In experiments on NaF (Fm-3m) at ambient pressure, the density is 2.79 g/cm³ (293 K). In experiments on NaF (villiaumite, rock salt, Fm-3m) at ambient pressure, a = 4.634 Å (298 K, X-ray diffraction). When villiaumite (NaF) (pressurized to 1.5 GPa) is calculated with PBEsol, the lattice constant a is 4.590 Å, the density is 2.883 g/cm³, the mean nearest-neighbour distance is 2.295 Å, the min. Na–1NN distance is 2.295 Å, the maximum distance from Na to its first-shell neighbors is 2.295 Å and the ΔV/V is -2.703 %.
When Ta (Im-3m) at ambient pressure is measured, the density is 16.4 g/cm³ (near STP). When Ta (cI2, Im-3m) at ambient pressure is measured, a = 3.298 Å. When Ta (Im-3m, no. 229) (pressurized to 12 GPa) is calculated with PBEsol, the lattice constant a is 3.225 Å, the density is 17.91 g/cm³, the mean nearest-neighbour distance is 2.793 Å, the min. Ta–1NN distance is 2.793 Å, the maximum distance from Ta to its first-shell neighbors is 2.793 Å and the ΔV/V is -5.184 %.
When TiAl3 (I4/mmm) is measured, a = 3.85, c = 8.59 Å (D0_22) and the density is 3.3 g/cm³. We ran PBEsol on D022 TiAl₃ and found that its lattice constant a is 3.815 Å, its lattice parameter c is 8.559 Å, its density is 3.434 g/cm³, its mean nearest-neighbour distance is 2.698 Å and its mean separation ⟨d⟩ between titanium and its 12 closest neighbors is 2.810 Å.
Experimentally, unstrained Si (phase not stated) has a density of 2.33 g/cm³ (p+ diffused layer). Experimentally, unstrained Si (δ, hP4, P63/mmc) has a = 3.8, c = 6.28 Å (metastable, decompressed from β-Si). When hexagonal diamond Si (+0.5% strain applied along the [11-20] axis) is calculated with r2SCAN, the lattice constant a is 3.831 Å, the lattice parameter c is 6.333 Å, the density is 2.311 g/cm³, the mean nearest-neighbour distance is 2.351 Å, the min. Si–1NN distance is 2.351 Å and the maximum distance from Si to its first-shell neighbors is 2.370 Å.
In experiments on TiAu (P4/nmm), a = 3.335, c = 6.028 Å. When B11 TiAu is calculated with PBEsol, the lattice constant a is 3.306 Å, the lattice parameter c is 6.010 Å, the density is 12.37 g/cm³ and the mean nearest-neighbour distance is 2.704 Å.
Experimentally, ScNiSb (F-43m) has a = 6.076 Å (half-Heusler, MgAgAs type, 300 K, powder X-ray diffraction). When half-Heusler ScNiSb is calculated with PBEsol, the lattice constant a is 6.036 Å, the density is 6.809 g/cm³, the mean nearest-neighbour distance is 2.614 Å, the min. Ni–1NN distance is 2.614 Å and the maximum distance from Ni to its first-shell neighbors is 2.614 Å.
When Ca (Fm-3m) at ambient pressure is measured, a = 5.57 Å. When Ca (α fcc, Fm-3m) at ambient pressure is measured, the density is 1550 kg/m³ (298 K). When fcc Ca (Fm-3m) (at 1.5 GPa) is calculated with PBEsol, the lattice constant a is 5.321 Å, the density is 1.767 g/cm³, the mean nearest-neighbour distance is 3.762 Å, the min. Ca–1NN distance is 3.762 Å, the maximum distance from Ca to its first-shell neighbors is 3.762 Å and the ΔV/V is -7.252 %.
We ran PBEsol on ordered Sn₀.₅Ge₀.₅Se₂ (I-4, no. 82) and found that its lattice constant a is 5.824 Å, its lattice parameter c is 10.11 Å, its density is 4.913 g/cm³ and its mean nearest-neighbour distance is 2.402 Å.
In the lab, SrAlGeH (P3m1) shows a = 4.244 Å (powder diffraction). When SrAlGeH (P3m1) is calculated with PBEsol, the lattice constant a is 4.230 Å, the lattice parameter c is 4.834 Å, the density is 4.173 g/cm³, the mean nearest-neighbour distance is 2.121 Å, the min. Sr–1NN distance is 2.484 Å and the maximum distance from Sr to its first-shell neighbors is 2.484 Å.
Measurements on MgF2 (P42/mnm) find a = 4.621 Å (tetragonal) and a density of 3.15 g/cm³ (sellaite, 298 K). When sellaite (MgF₂) is calculated with PBEsol, the lattice constant a is 4.625 Å, the lattice parameter c is 3.055 Å, the density is 3.166 g/cm³ and the mean nearest-neighbour distance is 1.984 Å.
Measurements on NiSb (NiAs type (B8), P63/mmc) at ambient pressure find a = 3.942, c = 5.155 Å (50 at.% Sb). Measurements on NiSb (breithauptite, P63/mmc) at ambient pressure find a density of 8.42 g/cm³ (natural mineral, minor Co and As). We ran PBEsol on breithauptite (NiSb) (pressurized to 10 GPa) and found that its lattice constant a is 3.832 Å, its lattice parameter c is 4.956 Å, its density is 9.509 g/cm³, its mean nearest-neighbour distance is 2.507 Å, its min. Sb–1NN distance is 2.536 Å and its maximum distance from Sb to its first-shell neighbors is 2.536 Å.
As measured, Li3As (P63/mmc) has a = 4.39, c = 7.81 Å (Na3As type) and a density of 2.42 g/cm³ (hexagonal, calculated from crystal structure). When Li₃As (P6₃/mmc, no. 194) is calculated with PBEsol, the lattice constant a is 4.357 Å, the lattice parameter c is 7.778 Å, the density is 2.487 g/cm³, the mean nearest-neighbour distance is 2.544 Å, the min. Li–1NN distance is 2.516 Å and the maximum distance from Li to its first-shell neighbors is 2.839 Å.
Experiment gives LaCd (B2 (CsCl type), Pm-3m) at ambient pressure a = 3.9 Å. We ran PBEsol on CsCl-type LaCd (Pm-3m) (at 1 GPa) and found that its lattice constant a is 3.835 Å, its density is 7.400 g/cm³, its mean nearest-neighbour distance is 3.321 Å, its min. La–1NN distance is 3.321 Å, its maximum distance from La to its first-shell neighbors is 3.321 Å and its ΔV/V is -1.901 %.
As measured, LaS (Fm-3m) has a = 5.854 Å (cubic) and a density of 5.61 g/cm³ (cubic, 298 K). When NaCl-type LaS is calculated with PBEsol, the lattice constant a is 5.803 Å, the density is 5.810 g/cm³, the mean nearest-neighbour distance is 2.902 Å and the mean separation ⟨d⟩ between lanthanum and its 6 closest neighbors is 2.902 Å.
In the lab, unstrained LiBGeO4 (I-4) shows a = 4.502, c = 6.901 Å (single crystal, single-crystal XRD). We ran PBEsol on LiBGeO4 (I-4) (+0.8% biaxial strain in the (001) plane) and found that its lattice constant a is 4.549 Å, its lattice parameter c is 6.844 Å, its density is 3.620 g/cm³, its mean nearest-neighbour distance is 1.594 Å, its min. B–1NN distance is 1.478 Å and its maximum distance from B to its first-shell neighbors is 1.478 Å.
In the lab, TiCu (amorphous) at ambient pressure shows a density of 6.25 g/cm³. In the lab, TiCu (γ, B11, P4/nmm) at ambient pressure shows a = 3.12, c = 5.9 Å. When γ-TiCu (pressurized to 1.5 GPa) is calculated with PBEsol, the lattice constant a is 3.067 Å, the lattice parameter c is 5.817 Å, the density is 6.760 g/cm³, the mean nearest-neighbour distance is 2.556 Å, the min. Ti–1NN distance is 2.596 Å and the maximum distance from Ti to its first-shell neighbors is 3.115 Å.
Measurements on GaP (F-43m) at ambient pressure find a = 5.45 Å (300 K). Measurements on GaP (cubic -43m, F-43m) at ambient pressure find a density of 4130 kg/m³. When GaP (pressurized to 2 GPa) is calculated with PBEsol, the lattice constant a is 5.395 Å, the density is 4.259 g/cm³, the mean nearest-neighbour distance is 2.336 Å, the min. Ga–1NN distance is 2.336 Å, the maximum distance from Ga to its first-shell neighbors is 2.336 Å and the ΔV/V is -2.195 %.
In the lab, unstrained Li3Sb (Fm-3m) shows a = 6.576 Å. In the lab, unstrained Li3Sb (β, Fm-3m) shows a density of 3.34 g/cm³ (X-ray density). When β-Li₃Sb (-0.5% strain applied along the [111] axis) is calculated with r2SCAN, the lattice constant a is 6.521 Å, the density is 3.415 g/cm³, the mean nearest-neighbour distance is 2.813 Å, the min. Li–1NN distance is 2.813 Å, the maximum distance from Li to its first-shell neighbors is 2.827 Å and the mean lateral strain ε_lat is 0.009 %.
Experimentally, LiZnAs (F-43m) has a = 5.939 Å (powder, X-ray diffraction) and a density of 4.58 g/cm³ (zincblende). When Nowotny–Juza LiZnAs is calculated with PBEsol, the lattice constant a is 5.888 Å, the density is 4.792 g/cm³, the mean nearest-neighbour distance is 2.549 Å, the min. Zn–1NN distance is 2.549 Å and the maximum distance from Zn to its first-shell neighbors is 2.549 Å.
Experimentally, unstrained BP (F-43m) has a density of 2.9 g/cm³. When wurtzite BP (P63mc) (+2% uniaxial strain along [0001]) is calculated with PBEsol, the lattice constant a is 3.176 Å, the lattice parameter c is 5.380 Å, the density is 2.952 g/cm³, the mean nearest-neighbour distance is 1.957 Å, the min. B–1NN distance is 1.957 Å and the maximum distance from B to its first-shell neighbors is 2.005 Å.
In experiments on NaH (rock salt, Fm-3m) at ambient pressure, a = 4.88 Å (X-ray diffraction) and the density is 1.36 g/cm³ (X-ray density). We ran PBEsol on rock-salt NaH (pressurized to 12 GPa) and found that its lattice constant a is 4.352 Å, its density is 1.933 g/cm³, its mean nearest-neighbour distance is 2.176 Å, its min. Na–1NN distance is 2.176 Å, its maximum distance from Na to its first-shell neighbors is 2.176 Å and its ΔV/V is -25.08 %.
Experimentally, AlPO4 (phase not stated) at ambient pressure has a density of 2.57 g/cm³ (single crystal). When AlPO₄ (I-4, no. 82) (pressurized to 8 GPa) is calculated with PBEsol, the lattice constant a is 4.287 Å, the density is 2.905 g/cm³, the mean nearest-neighbour distance is 1.568 Å, the min. O–1NN distance is 1.534 Å, the maximum distance from O to its first-shell neighbors is 1.534 Å and the ΔV/V is -26.33 %.
When wurtzite GeC (P63mc) (+1% biaxial strain in the (0001) plane) is calculated with PBEsol, the lattice constant a is 3.261 Å, the lattice parameter c is 5.299 Å, the density is 5.761 g/cm³, the mean nearest-neighbour distance is 1.993 Å, the min. C–1NN distance is 1.993 Å and the maximum distance from C to its first-shell neighbors is 1.994 Å.
Measurements on MgB2 (P6/mmm) find a = 3.086, c = 3.524 Å (hexagonal AlB2-type, ceramic, X-ray diffraction) and a density of 2.62 g/cm³ (X-ray density). When AlB2-type MgB₂ (P6/mmm, no. 191) is calculated with PBEsol, the lattice constant a is 3.067 Å, the lattice parameter c is 3.486 Å, the density is 2.685 g/cm³, the mean nearest-neighbour distance is 2.009 Å and the mean separation ⟨d⟩ between magnesium and its 12 closest neighbors is 2.485 Å.
When Al₃BN₂P₂ (P-4m2, no. 115) (+2.4% strain applied along the [001] axis) is calculated with r2SCAN, the lattice constant a is 3.295 Å, the lattice parameter c is 9.548 Å, the density is 2.910 g/cm³, the mean nearest-neighbour distance is 1.960 Å, the min. N–1NN distance is 1.937 Å and the maximum distance from N to its first-shell neighbors is 1.952 Å.
In experiments on SrZn2Sb2 (P-3m1), a = 4.503, c = 7.721 Å (polycrystal). We ran PBEsol on SrZn2Sb2 (P-3m1) and found that its lattice constant a is 4.481 Å, its lattice parameter c is 7.609 Å, its density is 5.797 g/cm³ and its mean nearest-neighbour distance is 2.810 Å.
In experiments on ZnS (F-43m), a = 5.42 Å (β) and the density is 4.09 g/cm³ (α, cubic, 293 K). When zinc-blende ZnS (F-43m) is calculated with PBEsol, the lattice constant a is 5.358 Å, the density is 4.207 g/cm³, the mean nearest-neighbour distance is 2.320 Å and the mean separation ⟨d⟩ between sulfur and its 4 closest neighbors is 2.320 Å.
We ran PBEsol on NiCu₂Al (F-43m, no. 216) and found that its lattice constant a is 5.701 Å, its density is 7.627 g/cm³ and its mean nearest-neighbour distance is 2.469 Å.
Experiment gives ZrC (Fm-3m) a = 4.695 Å (NaCl (B1) type) and a density of 6.7 g/cm³ (theoretical density). We ran PBEsol on B1 ZrC and found that its lattice constant a is 4.672 Å, its density is 6.725 g/cm³ and its mean nearest-neighbour distance is 2.336 Å.
In experiments on unstrained MgH2 (P42/mnm), a = 4.518, c = 3.023 Å (300 K, synchrotron powder XRD) and the density is 1.45 g/cm³. When α-MgH₂ (+1% strain applied along the [110] axis) is calculated with PBEsol, the lattice constant a is 4.496 Å, the lattice parameter c is 3.000 Å, the density is 1.442 g/cm³, the mean nearest-neighbour distance is 1.935 Å, the min. Mg–1NN distance is 1.927 Å and the maximum distance from Mg to its first-shell neighbors is 1.953 Å.
Experiment gives LiBaF3 (Pm-3m) a = 3.995 Å (perovskite) and a density of 5.2 g/cm³. When cubic perovskite LiBaF₃ is calculated with PBEsol, the lattice constant a is 3.970 Å, the density is 5.343 g/cm³ and the mean nearest-neighbour distance is 2.149 Å.
As measured, Pt2Si (I4/mmm) has a = 3.93, c = 5.92 Å (ZrH2 type) and a density of 16.268 g/cm³ (X-ray). We ran PBEsol on Pt2Si (I4/mmm) and found that its lattice constant a is 3.930 Å, its lattice parameter c is 5.940 Å, its density is 15.14 g/cm³ and its mean nearest-neighbour distance is 2.463 Å.